trigonal TiHfBa₂Se₆ (space group P-3m1) by r2SCAN+rVV10 -> N(E) within ~0.2 eV of EF 0.211 states/eV per atom
rhombohedral Pb₄CuSe₄S₄ (space group R3m) by PBE -> lattice parameter along the a axis 8.018 Å, unit-cell edge length c 19.36 Å, density 6.177 g/cm³, average nearest-neighbour interatomic distance 2.594 Å, shortest Se–neighbor distance in the first coordination shell 2.462 Å, longest Se bond length in the first coordination shell 2.839 Å
trigonal RePtSe₄ (space group P3m1) by TPSS -> N(E) within ~0.2 eV of EF 0.526 states/eV per atom, degree of spin polarisation around EF 79.61 %, largest local magnetic moment (spin contribution) 0.870 μ_B
SnSTe (space group F-43m) by PBE -> lattice parameter along the a axis 11.26 Å, density 5.184 g/cm³, average nearest-neighbour interatomic distance 2.746 Å
tetragonal MnBe₁₂ (space group I4/mmm) by SevenNet-0 (machine-learned potential) -> volume 8.1 Å³/atom
rhombohedral NbCuO₃ (space group R-3) by MACE-MPA-0+D3(BJ) (machine-learned potential) -> enthalpy of formation -1.91 eV atom⁻¹
Janus SnSSe (space group P3m1), +1.2% biaxial strain in the (0001) plane by r2SCAN+D3(BJ) -> calculated bandgap 0.93 eV [lab value: SnSSe (alloy, P-3m1): band gap 1.59 eV (nanostructure, diffuse reflectance)]
cubic ZrBaO₃ by HSE06 -> calculated bandgap 4.72 eV [lab value: band gap 5.1 eV (powder, UV-vis diffuse reflectance)]
Ti (space group Fm-3m) by r2SCAN -> C44 67.07 GPa, ν (Hill average) 0.341, longitudinal sound speed in the polycrystalline material 6.005 km/s, shear sound speed (polycrystalline) 2.949 km/s, Debye temperature from elastic constants 380.7 K [lab value: Ti (P63/mmc): Poisson's ratio 0.345 (polycrystal), transverse speed of sound 3.11 km/s (polycrystal, 293 K), Debye temperature 420 K (low-temperature value); Ti (phase not stated): longitudinal speed of sound 6070 m/s (polycrystal, 293 K, isotropic, unbounded solid)]
monoclinic CaCH₂O₃Cl (space group C2/m), +1% biaxial strain in the (001) plane by PBEsol -> lattice parameter along the a axis 9.871 Å, lattice constant b 7.329 Å, unit-cell edge length c 6.949 Å, density 2.442 g/cm³, average nearest-neighbour interatomic distance 1.417 Å, shortest O–neighbor distance in the first coordination shell 1.000 Å [lab value: CaCH2O3Cl (C2/m): b = 7.38 Å (single crystal, 297 K, single-crystal X-ray diffraction, on the paper's own axes)]
tetragonal ordered HgSe₀.₂₅Te₀.₇₅ (space group P-4m2) by MACE-MPA-0 (machine-learned potential) -> enthalpy of formation -0.19 eV atom⁻¹
rhombohedral VNa₂TeO₆ (space group R3) by PBE+U -> calculated gap between occupied and unoccupied bands at the sampled k-points (may overestimate the band gap, reported as 0 below 0.1 eV) 1.95 eV
trigonal Al₂InN₃ (space group P3m1) by PET-MAD-S 1.6+D3(BJ) (machine-learned potential) -> volume 12.0 Å³/atom
trigonal Ga₂InN₃ (space group P3m1) by PW91 -> calculated Eg (direct) 0.337 eV
monoclinic InSc₆GaN₈ (space group C2/m) by r2SCAN -> effective mass of electrons 0.33 m_e
tetragonal HfO₂ (space group P4₂/nmc), at 2 GPa by r2SCAN -> wavenumber of the lowest-lying optical phonon at the Brillouin zone centre (negative if imaginary) 73.85 1/cm, mean electronic dielectric constant ε∞ 4.738, isotropically averaged refractive index n(λ → ∞) 2.177, birefringence n∥ − n⊥ relative to the optic axis -0.104 [lab value: HfO2 (phase not stated) at ambient pressure: electronic permittivity 4 (from refractive index squared), refractive index 1.95 (infrared)]
Cd2SeTe (space group P3m1) by PBEsol -> lattice parameter along the a axis 4.433 Å, unit-cell edge length c 7.257 Å, density 5.800 g/cm³, average nearest-neighbour interatomic distance 2.675 Å, shortest Se–neighbor distance in the first coordination shell 2.630 Å, longest Se bond length in the first coordination shell 2.675 Å
monoclinic ordered Sn₀.₅Ge₀.₅Se₂ (space group P2₁/c), -0.8% uniaxial strain along [010] by LDA -> strain energy 0.220 meV per atom, axial stress under uniaxial loading (tensile positive) -0.213 GPa
Al4SbAs3 (space group P-43m) by PBEsol (remark: doubtful) -> total (electronic + ionic) dielectric constant 12.6
hexagonal CuCs₃O (space group P6₃/mmc) by PBEsol -> volume 36.5 Å³/atom
monoclinic Y₂La₄O₉ (space group C2/m), -0.75% biaxial strain in the (100) plane by r2SCAN -> lattice parameter along the a axis 13.81 Å, lattice constant b 3.820 Å, unit-cell edge length c 8.908 Å, density 6.351 g/cm³, average nearest-neighbour interatomic distance 2.328 Å, shortest La–neighbor distance in the first coordination shell 2.334 Å
InGaSSe, sheet, -1.5% biaxial strain in its plane by PBE -> strain energy 4.081 meV per atom, mean in-plane 2D stress (positive = tensile) -1.242 N/m
cuprite (Cu₂O), -1.5% uniaxial strain along [001] by PBE+D3(BJ) -> wavenumber of the lowest-lying optical phonon at the Brillouin zone centre (negative if imaginary) 63.41 1/cm
SnSe, two-dimensional structure, +3% biaxial strain in its plane by HSE06 -> electron affinity (EA) 3.37 eV